Simulation summary

When wurtzite ZnS (+2.25% shear strain between [1-100] and [0001]) is calculated with PET-OMat-S+D3(BJ) (machine-learned potential), the softest optical mode frequency at q = 0 (negative if unstable) is 69.43 cm⁻¹.
When monoclinic GaAlCu₄S₆ [Cm, monoclinic] (-1.2% biaxial strain in the (001) plane) is calculated with MS-B86bl, the density of states N(E) averaged over approximately E_F ± 0.4 eV is 0.509 states/eV per atom.
We ran r²SCAN+D3(BJ)-ATM on triclinic Ca₂Li₂Br₃Cl₃ [P1, triclinic] and found that its average ε_∞ is 2.883 and its static refractive index n(0) averaged over directions is 1.698.
We ran DFT-PBEsol on tetragonal GaLi₂BTe₄ [I4̄, tetragonal] and found that its C13 is 30.70 GPa, its C33 is 44.21 GPa, its C44 is 23.01 GPa, its VRH Poisson's ratio is 0.312, its longitudinal wave velocity of the polycrystalline aggregate is 3.376 km s⁻¹ and its shear sound speed (polycrystalline) is 1.764 km s⁻¹.
When rhombohedral TlLi₂SbBr₆ [R3̄, rhombohedral] is calculated with PET-OMat-S (machine-learned potential), the C44 is 4.67 GPa, the VRH Poisson's ratio is 0.289, the longitudinal wave velocity of the polycrystalline aggregate is 2.309 km s⁻¹, the shear sound speed (polycrystalline) is 1.258 km s⁻¹ and the Debye temperature derived from elastic moduli is 128.8 K.
When orthorhombic AlCu₂ [Cmmm, orthorhombic] is calculated with HISS (remark: doubtful: it relaxed to a cell whose proportions differ from the given one's by over 8%), the atomic volume is 12.6 Å³/atom.
We ran PET-OMat-S (machine-learned potential) on trigonal AlCo₂Si₂ [P3̄m1, trigonal] (+0.75% biaxial strain in the (10-10) plane) (remark: without LO-TO splitting) and found that its maximum zone-center phonon frequency (no LO-TO splitting) is 406 cm⁻¹.
When brookite TiO2 [Pbca] (+4.5% shear strain between [100] and [001]) is calculated with rigid-ion Morse (force field), the softest optical mode frequency at q = 0 (negative if unstable) is 147.8 cm⁻¹.
When rhombohedral GaAlN₂ [R3m, rhombohedral] (+1.6% biaxial strain in the (0001) plane, other dimensions held) is calculated with M06-HF, the theoretical min. direct gap is 10.26 eV.
When trigonal SnGaSb [P3̄m1, trigonal] (+3% uniaxial strain along [1-100]) is calculated with LAK, the density of states N(E) averaged over approximately E_F ± 0.2 eV is 0.014 states/eV per atom.
When NiTiGe half-Heusler is calculated with DFT-PBEsol, the atomic volume is 14.6 Å³/atom.
We ran rigid-ion Morse (force field) on orthorhombic ZnMgO₂ [Cmmm, orthorhombic] (at 1.5 GPa) and found that its atomic volume is 12.2 Å³/atom.
When monoclinic P₈SeS₃ [Cm, monoclinic] is calculated with HSE06+D3(BJ), the theoretical energy band gap is 0.87 eV.
When rhombohedral Ag₃K₂CsSb₂ [R3̄m, rhombohedral] (on the lattice of RbK2Ag3Sb2) is calculated with DD-RSH-CAM, the theoretical energy band gap is 1.79 eV.
When tetragonal TiPbO₃ (+0.75% uniaxial strain along [110]) is calculated with DFT-PBEsol, the energy relative to the unstrained structure is 0.363 meV/atom and the uniaxial stress (+ tensile, − compressive) is 1.134 GPa.
When tetragonal IrRuCaAs₂ [I4̄m2, tetragonal] is calculated with hybrid DFT (HSE06) (remark: without LO-TO splitting), the maximum zone-center phonon frequency (no LO-TO splitting) is 265 cm⁻¹.
We ran r²SCAN-L on α′-FeCo (-1.2% biaxial strain in the (110) plane) and found that its atomic volume is 11.2 Å³/atom. When unstrained FeCo (Pm-3m) is measured, the volume is 11.66 Å³/atom (diffraction).
We ran MACE-MPA-0 (machine-learned potential) on Y2RuAgC [P4/mmm] and found that its softest optical mode frequency at q = 0 (negative if unstable) is 64.68 cm⁻¹.
We ran DFT-PBEsol on trigonal V₅HfC₃N₃ [P3m1, trigonal] and found that its density of states N(E) averaged over approximately E_F ± 0.4 eV is 0.524 states/eV per atom, its arithmetic mean of the Voigt and Reuss shear moduli is 157.3 GPa, its Young's modulus E in the Hill approximation is 403.2 GPa, its C11 is 550.6 GPa, its C12 is 168.8 GPa and its C13 is 180.3 GPa.
When ReWS2Se2 [Cm] is calculated with rVV10, the enthalpy of formation is -0.44 eV atom⁻¹.
When orthorhombic HfGeSi₂O₈ [Immm, orthorhombic] is calculated with DFT-PBEsol, the shear sound speed (polycrystalline) is 4.651 km s⁻¹ and the Debye temperature derived from elastic moduli is 729.8 K.
When tetragonal Ga₂CaSe₄ [I422, tetragonal] is calculated with DFT (LDA) (remark: without LO-TO splitting), the maximum zone-center phonon frequency (no LO-TO splitting) is 292 cm⁻¹.
When monoclinic Sc₃InY₂O₆ [C2/m, monoclinic] is calculated with DFT-PBEsol, the longitudinal wave velocity of the polycrystalline aggregate is 6.424 km s⁻¹, the shear sound speed (polycrystalline) is 3.277 km s⁻¹ and the Debye temperature derived from elastic moduli is 434.0 K.
When tetragonal TaHf₂CN₂ [I4/mmm, tetragonal] is calculated with PET-OMAD-S (machine-learned potential), the enthalpy of formation is -1.52 eV atom⁻¹.